Simulation summary

Sb<sub>2</sub>SeS<sub>2</sub> [Pnma] was studied in r2SCAN+rVV10, where its E<sub>form</sub> equals -0.3 eV/atom.

Sr<sub>3</sub>Si<sub>4</sub>As [R-3m] was studied in r2SCAN+rVV10, where its E<sub>form</sub> equals -0.6 eV/atom.

(NO2)BiF6 [Cmmm] was studied in r2SCAN+rVV10, where its E<sub>form</sub> equals -1.5 eV/atom.

Within r²SCAN, PrScPt<sub>4</sub> [F-43m] is found to have an E<sub>form</sub> of -1.0 eV/atom.

B<sub>3</sub>ON<sub>2</sub>F [P2<sub>1</sub>2<sub>1</sub>2<sub>1</sub>] was studied in r2SCAN+rVV10, where its E<sub>form</sub> equals -2.0 eV/atom.

GeB<sub>3</sub> [Imma] was studied in HSE, where its E<sub>form</sub> equals 0.0 eV/atom.

Within r²SCAN, Be<sub>2</sub>Al<sub>3</sub>BS<sub>8</sub> [P1] is found to have an E<sub>form</sub> of -1.1 eV/atom.

RbTaN2 [Fd-3m] was studied in r²SCAN, where its E<sub>form</sub> equals -1.1 eV/atom.

ScC [P-62m] was studied in r²SCAN, where its E<sub>form</sub> equals -0.6 eV/atom.

Within optB86b-vdW, (SF3)(BF4) [R3] is found to have an E<sub>form</sub> of -2.2 eV/atom. As measured, (SF3)(BF4) (phase not stated) has a formation enthalpy of -2.332 eV/atom (298 K).

Within r²SCAN, La<sub>2</sub>TiNbO<sub>3</sub>N<sub>3</sub> [Pm] is found to have an E<sub>form</sub> of -2.6 eV/atom.

Pr<sub>2</sub>SnSb<sub>4</sub> [Immm] was studied in r²SCAN, where its E<sub>form</sub> equals -0.7 eV/atom.

Cs<sub>8</sub>Mg<sub>3</sub>Zn<sub>9</sub>Te<sub>16</sub> [P2] was studied in r²SCAN, where its E<sub>form</sub> equals -1.0 eV/atom.

Within revTPSS, IrGe [Pnma] is found to have an E<sub>form</sub> of -0.3 eV/atom. Experiment gives it a formation enthalpy of -66.21 kJ/mol (direct synthesis calorimetry).

Rb<sub>2</sub>ErGaF<sub>6</sub> [Fm-3m] was studied in r2SCAN+rVV10, where its E<sub>form</sub> equals -3.3 eV/atom.

Within r²SCAN, Mn2Fe2PS3 [Amm2] is found to have an E<sub>form</sub> of -0.7 eV/atom.